When InGaAl2N4 (Cm) is calculated with r2SCAN, the calculated Eg (direct) is 2.214 eV.
When PTO (R3m) is calculated with AM05, the calculated Eg (direct) is 2.273 eV.
When monoclinic GaAlO3 (C2/m) is calculated with WC, the calculated Eg (direct) is 3.495 eV. When GaAlO3 (alloy, R-3c) is measured, the band gap is 6.45 eV (film, XPS energy-loss onset).
When Al1 Ga1 In2 O6 (R3) (at 6 GPa) is calculated with HSE06@PBE, the calculated Eg (direct) is 4.171 eV.
We ran GW (G₀W₀@PBE) on copper(I) selenide (Pn3̄m) and found that its calculated Eg (direct) is 2.194 eV. Experimentally, Cu2Se (fluorite, Fm-3m) has a band gap of 1.2 eV (300 K, direct, uncertain).
We ran PBE0@PBE on β-Sn3N4 (P63/m) and found that its calculated Eg (direct) is 1.972 eV. Measurements on Sn3N4 (Fd-3m) find a band gap of 1.6 eV (powder, soft X-ray absorption and emission spectroscopy).
When calcium metavanadate (C2/m) (-1% [001] uniaxial strain) is calculated with PBE, the calculated Eg (direct) is 2.812 eV.
We ran HSE06@PBE on aluminum antimonide (under uniaxial strain of -3% in the [111] direction, other dimensions fixed) and found that its calculated Eg (direct) is 1.984 eV. Experimentally, unstrained AlSb (F-43m) has a smallest direct gap of 2.2 eV (Gamma-point gap).
We ran PBEsol on Ta2O5 (Pmm2) (-1.2% uniaxial strain along [010]) and found that its calculated Eg (direct) is 2.680 eV. As measured, unstrained Ta2O5 (Amm2) has a band gap of 4.0 eV (powder, diffuse reflectance).
We ran HSE06 on scandium niobate (Cmmm) (+3% [010] uniaxial strain) and found that its calculated Eg (direct) is 3.598 eV. When unstrained ScNbO4 (monoclinic wolframite-type, P2/c) is measured, the band gap is 4.8 eV (powder, UV-vis diffuse reflectance).
We ran GLLB-SC on Ge2Si (I-4m2) (-1% biaxial strain in the (110) plane) and found that its calculated Eg (direct) is 0.700 eV.
When AgBr (F-43m) (+0.5% biaxial strain in the (001) plane) is calculated with GW (G₀W₀@PBE), the calculated Eg (direct) is 2.401 eV. Measurements on unstrained AgBr (phase not stated) find a smallest direct gap of 4.44 eV (4.2 K, exciton peak plus binding energy, optical absorption).
We ran r2SCAN+D3(BJ) on Cd1 O2 Zn1 (P4̄m2) and found that its calculated Eg (direct) is 0.360 eV.
When hexagonal boron nitride is calculated with GLLB-SC, the calculated Eg (direct) is 6.374 eV. In experiments on BN (hexagonal (layered), P63/mmc), the smallest direct gap is 6.42 eV (film, 300 K, photocurrent excitation spectroscopy).
When Ge1 Si1 (P3m1) is calculated with HSE06@PBE, the calculated Eg (direct) is 0.778 eV.
When Mg1 O2 Zn1 (P4/mmm) (+3% (001) biaxial strain, out-of-plane dimension fixed) is calculated with LDA+U, the calculated Eg (direct) is 2.659 eV. In the lab, Mg1 O2 Zn1 (alloy, P63mc) shows a band gap of 4.5 eV (film).